Calculated properties

PBEsol predicts that HgS (mercuric sulfide) in Cm, monoclinic has an atomic volume of 26 Å3/atom. As measured, HgS (F-43m) has a volume of 25.05 Å³/atom (diffraction).
PBEsol+SOC predicts that an Ir-for-Hf substitution in 1T-hafnium disulphide (1 in every 9 substituted) (remark: doubtful: the moment doesn't fit the electron count, so bands are partly filled on this k-mesh) has a total magnetic moment per cell of 0.565 μB, a max. atomic spin moment ms of 0.177 μB and a maximum absolute site-resolved orbital moment m_orb of 0.167 μB.